First-principles data

intermetallic Co$_{4}$InAl in P$\bar{6}$m2, No. 187; PET-OMat-S (machine-learned potential); lowest optical phonon at the zone centre (negative if imaginary) -133.0 cm⁻¹
zinc blende SiGe, -1.2% isotropic strain within the (110) plane; GFN1-xTB (tight binding) (remark: without LO-TO splitting); highest zone-center phonon 347 cm-1 [expt.: Si0.5Ge0.5 (diamond-type random alloy, Fd-3m): highest zone-centre phonon = 490 cm⁻¹ (film, 300 K, Raman scattering)]
intermetallic NbRe$_{2}$ in I4/mmm, No. 139; PBE; density 16.19 g/cm³; mean distance to the nearest neighbour 2.743 Å; lattice constant a 3.173 Å; lattice constant c 9.480 Å; mean distance from the Re site to its 8 nearest neighbours 2.745 Å
Ag$_{2}$ZnSnS$_{4}$ (silver zinc tin sulfide) in I$\bar{4}$2m, No. 121; PBE; calculated smallest direct gap 0.214 eV
Pb$_{2}$Cs$_{2}$Br$_{5}$I in Cmmm, No. 65; HSE06@PBE; calculated smallest direct gap 2.039 eV
intermetallic Li$_{3}$Ag$_{3}$Sn$_{2}$ in Pmm2, No. 25, -2% isotropic strain within the (001) plane; PBEsol; lattice constant a 4.602 Å; lattice constant b 5.848 Å; lattice constant c 5.054 Å; density 7.103 g/cm³; mean distance to the nearest neighbour 2.817 Å; shortest distance from Li to its first shell of neighbours 2.800 Å
Ni3Cu3Si2 in R-3m; r²SCAN; volume 11.0 Å³/atom
GaAlP$_{2}$ (gallium aluminum phosphide) in P$\bar{4}$m2, No. 115, +0.5% isotropic strain within the (001) plane; GFN1-xTB (tight binding); volume 22.0 Å³/atom
γ-CuI in F$\bar{4}$3m, No. 216; PBE+U; volume 30.2 Å³/atom [expt.: volume = 29.08 Å³/atom (diffraction)]
PbSe, sheet; r²SCAN (remark: without LO-TO splitting); highest zone-center phonon 181 cm-1
ZrGe2SiSe8 in C2/m; HSE06; calculated band gap 0.00 eV
GaBP$_{2}$ in R3m, No. 160, +1.6% isotropic strain within the (0001) plane; r2SCAN+D3(BJ); hole mass (harmonic mean over directions) 0.252 m_e
Mg3Pt3As4 in P-43m; PBEsol; volume 20.8 Å³/atom
In$_{3}$GaP$_{4}$ (indium gallium phosphide) in Cm, No. 8, uniaxially strained by -1% along [001]; PBEsol; calculated band gap 0.62 eV [expt.: In0.75Ga0.25P (P63mc): band gap = 1.6 eV (nanostructure, 10 K, photoluminescence assigned to band-to-band emission)]
α-AlNaO$_{2}$ in R$\bar{3}$m, No. 166, -1.2% isotropic strain within the (0001) plane; PBEsol (remark: doubtful); hole mass (harmonic mean over directions) 1.036 m_e
D022 Al$_{3}$V in I4/mmm, No. 139; r²SCAN; volume 14.4 Å³/atom